DFT results

Within SevenNet-0 (machine-learned potential), CoPtRu2Al4 in P4mm (remark: without LO-TO splitting) is found to have a maximum zone-center phonon frequency (no LO-TO splitting) of 375 1/cm. AgAl3As2Se2 in P-4m2 was studied in HLE17, where its calculated direct gap Eg,dir equals 1.874 eV. Cu2Ga3Sn in Cmmm was studied in DFT-r2SCAN, where its density of states N(E) averaged over approximately EF ± 0.2 eV equals 0.370 states/eV per atom. Within MACE-MPA-0 (machine-learned potential), Cs4TaV3N8 in P-4m2 is found to have a bulk elastic modulus of 107 GPa. Within OFR2, FeCu2Al4 in R-3m (remark: doubtful: it includes the strain energy of another functional's geometry) is found to have an energy per atom referenced to the R3m structure of -41.12 meV per atom. Cu6Fe2SnS8 in P-4m2 (biaxially strained by +1.5% in the (001) plane) was studied in DFT-PBEsol (remark: not the ground state), where its volume per atom equals 17.4 Å³/atom. Experimentally, unstrained Cu6Fe2SnS8 (P-4m2) has a volume of 18.22 Å³/atom (diffraction). In6NSb5 in Pmm2 was studied in PET-OMAD-S (machine-learned potential), where its volume per atom equals 30.5 Å³/atom. BaSr2CaS4 in Cmmm (biaxially strained by -2% in the (001) plane) was studied in DFT-HSE06, where its longest Ba–X distance (X = first-shell neighbor) equals 3.116 Å and its εzz (z normal to the (001) plane) equals 1.416 %. TlC4O2F2 in P-1 (-1.5% uniaxial deformation along [010]) was studied in DFT-PBEsol, where its calculated VBM–CBM gap equals 2.86 eV. LiMgAu8Zn2Ga4 in I4/mmm was studied in MACE-MPA-0 (machine-learned potential), where its volume per atom equals 16.9 Å³/atom. Within DFT-r2SCAN, Cu3AgZn in C2/c is found to have an enthalpy of formation of 0.02 eV/atom. Within optB88-vdW, CoAlF6 in R-3 is found to have a calculated VBM–CBM gap of 0.00 eV. AlCrNi2C in P4/mmm was studied in PET-OMat-S (machine-learned potential), where its enthalpy of formation equals -0.18 eV/atom. C6H10Cl4N4Pt in P-1 (at 1.5 GPa) was studied in optB88-vdW, where its calculated VBM–CBM gap equals 2.20 eV. Within rVV10, C2H6N4Se2 in P21/c (remark: without LO-TO splitting) is found to have a maximum zone-center phonon frequency (no LO-TO splitting) of 3265 1/cm. chalcopyrite CdGeAs2 (-3.6% (100) biaxial strain, out-of-plane dimension fixed) was studied in DFT-r2SCAN, where its calculated VBM–CBM gap equals 0.47 eV. Experiment gives unstrained CdGeAs2 (chalcopyrite, I-42d) a band gap of 0.53 eV (298 K).